First-principles data

Y2AlSi2 (C2/m) by r²SCAN-L -> atomic volume 20.2 Å3/atom; vs experimental value: Y2AlSi2 (Immm): volume 20.17 Å³/atom (diffraction)
La2Ag4ZnIn3 (Amm2), +2.25% [100]/[010] shear strain by r2SCAN meta-GGA (remark: doubtful) -> density of states within about 0.2 eV of the Fermi energy 0.594 states/eV per atom
MgSnTe2 (R-3m) by HSE06 hybrid DFT -> density of states within about 0.2 eV of the Fermi energy 0.009 states/eV per atom
Mg6Zn2N (Fm-3m) by rev-vdW-DF2 -> atomic volume 17.5 Å3/atom
ScYN2 (P4/nmm) by B1WC -> computed band gap Eg 1.04 eV
CuSiO3 (Pmma), +1% biaxial strain in the (001) plane by rVV10 (remark: not the ground state) -> net magnetic moment μ 0.20 μB per atom
ZrAg5 (P4/mmm) by SCAN+rVV10 -> density of states within about 0.4 eV of the Fermi energy 0.488 states/eV per atom
Li2PbGeSe3S (Cm) by MS0 -> E_f -0.80 eV atom⁻¹
Pt2Ni2GeSi (P4mm) by PBEsol+SOC -> computed band gap Eg 0.00 eV
Nb3MoRu2 (P4/mmm) by r2SCAN meta-GGA -> unscreened plasma energy averaged over polarisation directions 3.741 eV, in-plane Drude plasma frequency 3.940 eV, free-carrier plasma energy in the c direction 3.306 eV, direction-averaged ρλ 14.08 10⁻¹⁶ Ω m², ρ0λ within the basal plane 12.80 10⁻¹⁶ Ω m², product of resistivity and electron mean free path along the c direction 17.60 10⁻¹⁶ Ω m²
AgAuICl (Cm) by SevenNet-0 (machine-learned potential) -> atomic volume 36.7 Å3/atom
Sb2Al2N3P (P3m1) by r2SCAN meta-GGA -> atomic volume 15.5 Å3/atom
Pb3Zn2SeTe4 (R3m) by PET-OMAD-S (machine-learned potential) -> atomic volume 27.8 Å3/atom
Fe3Sn2Pb (Amm2) by SevenNet-l3i5 (machine-learned potential) -> atomic volume 19.0 Å3/atom
Cd3ZnSe3Te (Cm), uniaxial [100] strain of -1.5% by r2SCAN meta-GGA -> strain energy per atom 0.984 meV/atom, uniaxial normal stress (compression negative) -0.726 GPa
YInSSe (R3m) by optB88-vdW -> E_f -1.60 eV atom⁻¹
HfZrS3Se (Cm) by DFT-LDA (remark: doubtful) -> conduction-band effective mass 0.58 m_e
MgRh2PtB (P4/mmm) by HSE06 hybrid DFT -> density of states within about 0.2 eV of the Fermi energy 0.579 states/eV per atom
BiTeS (P1) by DFT-LDA (remark: doubtful: it includes the strain energy of another functional's geometry) -> energy of mixing ΔE_mix (reference states: BiS2 and BiTe2, both in space group P-1) 23.44 meV/atom
Ti3Cu (Pm-3n) by BEEF-vdW -> atomic volume 15.7 Å3/atom; vs experimental value: Ti3Cu (P4/mmm): volume 15.53 Å³/atom (diffraction)
Zn2GeSiN4 (I-4), -1% (001) biaxial strain by DFT (PBEsol) -> strain energy per atom 1.965 meV/atom, mean biaxial stress (tension positive) -2.623 GPa
LaCo2Ge2 (I4/mmm), constrained to the LaAu2Ge2 lattice by HISS -> density of states within about 0.2 eV of the Fermi energy 0.337 states/eV per atom, near-EF spin polarization 2.44 %, largest local spin magnetic moment μ_spin 1.893 μB
Ba4Pt (P2/m) by PET-OMat-S (machine-learned potential) -> Hill shear modulus 5.67 GPa, VRH-averaged elastic modulus E 14.38 GPa, Hill-averaged Poisson ratio 0.268, polycrystalline longitudinal sound velocity 1.994 km/s, polycrystalline transverse sound velocity 1.122 km/s, θD from elastic constants 97.79 K
B19 MoRh (Pmma) by LAK -> density of states within about 0.2 eV of the Fermi energy 0.815 states/eV per atom, mean Fermi speed 4.989 10⁵ m/s